Computed values

Calculations on ScAl3O6 in P-3m1 with PET-MAD-S 1.6 (machine-learned potential) yield a cell volume per atom of 9.7 Å^3/atom. Calculations on cubic perovskite SrTaO3 in No. 221 with BLYP yield a cell volume per atom of 13.9 Å^3/atom. Calculations on V6CoNi in No. 200 (under uniaxial strain of +1% in the [001] direction) with GGA-PBEsol yield a cell volume per atom of 12.2 Å^3/atom. Calculations on IF3 in No. 36 with r2SCAN+rVV10 (remark: doubtful) yield a cell volume per atom of 16.5 Å^3/atom. With GGA-PBE, we obtain for Ta5NbN6 in R3 (at 3 GPa) a cell volume per atom of 13.0 Å^3/atom. Calculations on NaCl-type SnSb (under uniaxial strain of +1% in the [001] direction) with SCAN yield a cell volume per atom of 28.9 Å^3/atom. In experiments on unstrained SnSb (Fm-3m), the volume is 28.79 Å³/atom (diffraction). With GGA-PBE, we obtain for In3GaSbAs3 in R3m a cell volume per atom of 29.7 Å^3/atom. Calculations on Sb4GaVO10 in No. 8 ((001) in-plane biaxial strain of -2.4%) with GGA-PBE yield a cell volume per atom of 14.8 Å^3/atom. Calculations on Ni3Cu in No. 139 with GGA-PBE yield a cell volume per atom of 11.1 Å^3/atom. Calculations on Co6PtNi in No. 187 with GGA-PBEsol yield a cell volume per atom of 11.0 Å^3/atom. With PET-MAD-S 1.6 (machine-learned potential), we obtain for MgCdZn3S5 in No. 160 a cell volume per atom of 21.3 Å^3/atom. Calculations on TiMoNi2Si4 in No. 10 with MACE-MPA-0 (machine-learned potential) yield a cell volume per atom of 13.2 Å^3/atom. With rVV10, we obtain for B2NSb in No. 12 a cell volume per atom of 13.3 Å^3/atom. With GGA-PBEsol, we obtain for CdMnTe2 in No. 8 (under uniaxial strain of -0.75% in the [010] direction) a cell volume per atom of 31.4 Å^3/atom. With PBE+D3(BJ), we obtain for InB3N3As in No. 25 a cell volume per atom of 18.7 Å^3/atom. With DFT-LDA, we obtain for SnMoS4 in No. 187 a cell volume per atom of 18.8 Å^3/atom. Calculations on Ta2Se5 in No. 65 with SevenNet-l3i5 (machine-learned potential) yield a cell volume per atom of 28.8 Å^3/atom. With GGA-PBE, we obtain for RhCuAl2 in No. 99 ((001) in-plane biaxial strain of +2%) a cell volume per atom of 14.4 Å^3/atom. With rev-vdW-DF2, we obtain for NbMoSe3S in No. 156 ((0001) in-plane biaxial strain of -3%) a cell volume per atom of 19.9 Å^3/atom. Calculations on RuCo3Si8 in No. 12 (at a pressure of 3 GPa) with MACE-MPA-0 (machine-learned potential) yield a cell volume per atom of 13.3 Å^3/atom. Calculations on Ni4SiGe3 in No. 6 ((010) in-plane biaxial strain of +2%) with MACE-MPA-0 (machine-learned potential) yield a cell volume per atom of 13.4 Å^3/atom. Calculations on W3MoS4Se4 in No. 25 (at a pressure of 1 GPa) with rev-vdW-DF2 yield a cell volume per atom of 18.8 Å^3/atom. With r²SCAN, we obtain for beta-quartz GeO2 a cell volume per atom of 16.4 Å^3/atom. In experiments on GeO2 (P42/mnm), the volume is 9.20 Å³/atom (diffraction). Calculations on TaVO5 in No. 12 ((001) in-plane biaxial strain of +1%) with GGA-PBE yield a cell volume per atom of 16.5 Å^3/atom. When unstrained TaVO5 (Pnma) is measured, the volume is 16.19 Å³/atom (diffraction).